First-principles data

compound, space group, case, theory, remark, result, experimental value
C3H3N7O3, P-1, (100)-plane biaxial strain: -1.6%, rVV10, -, average volume per atom 10.5 Å3/atom, "unstrained C3H3N7O3 (P-1): volume = 10.86 Å³/atom (150 K, diffraction)"
Sc4Sb2AsP, P-3m1, -, DFT-HSE06, -, density of states N(E) averaged over approximately E_F ± 0.2 eV 0.152 states/eV per atom, -
ordered HgS0.75Te0.25, Pm, -, DFT-PBEsol, -, G_VRH 12.24 GPa; Young's modulus (Voigt–Reuss–Hill average) 34.11 GPa; Poisson's ratio from the Hill-averaged bulk and shear moduli 0.393; longitudinal sound velocity v_l (polycrystalline) 2.994 km s⁻¹; transverse wave speed c_T in a polycrystalline solid 1.257 km s⁻¹; Debye temperature from elastic wave velocities 140.2 K, -
Co2AuSn, P4/mmm, (100)-plane biaxial strain: +2%, DFT (LDA), -, total magnetic moment per atom 0.29 μB per atom, -
CoPdNi2Si4, Pm, (001)-plane biaxial strain: -1.5%, DFT-HSE06, -, density of states N(E) averaged over approximately E_F ± 0.2 eV 0.155 states/eV per atom, -
YRh2B2C, I4/mmm, pressurized to 20 GPa, r2SCAN+SOC, -, average volume per atom 11.3 Å3/atom, -
C20H12F2N4O4, C2/c, (100)-plane biaxial strain: +1.5%, r2SCAN+D3(BJ), doubtful, hole effective mass (harmonic mean over directions) 8.410 m0, -
cubic spinel ZnGa2O4, -, -, DFT-HSE06, -, a-axis length 8.352 Å; density 6.129 g/cc; avg. NN distance r_NN 1.985 Å; shortest Zn–X distance (X in the first shell) 1.981 Å; maximum first-shell Zn–neighbour separation r_max 1.981 Å, "a = 8.34 Å (H1_1 (spinel type), diffraction), density = 6.08 g/cm³ (spinel, X-ray density)"
SrP, C2/m, -, optPBE-vdW, doubtful: it includes the strain energy of another functional's geometry, enthalpy of formation -0.97 eV atom⁻¹, -
Ti2Ag5, I4/mmm, +1.5% [100] uniaxial strain, EAM (force field), -, energy difference ΔE with respect to the unstrained lattice 0.903 meV atom⁻¹; uniaxial normal stress (compression negative) 1.010 GPa, -
CsZnP, P-6m2, -, r2SCAN0+SOC, -, average volume per atom 28.2 Å3/atom, -
V3Ru3Ga2, R3m, -, DFT-r2SCAN, -, average volume per atom 13.4 Å3/atom, -
CaLaAuSSe2, Cmcm, -, DFT-PBEsol, -, min. optical phonon freq. at Γ (imag. as negative) 37.14 cm-1, -
pyrite-type PbO2, -, -, optB86b-vdW, doubtful: it includes the strain energy of another functional's geometry, enthalpy of formation -0.99 eV atom⁻¹, "PbO2 (plattnerite, P42/mnm): formation enthalpy = -277.4 kJ/mol (298.15 K)"
C8H7NSe2, P21, -, rVV10, -, average volume per atom 11.8 Å3/atom, -
BiOBr, -, sheet, DFT-PBEsol, -, enthalpy of formation -1.25 eV atom⁻¹, -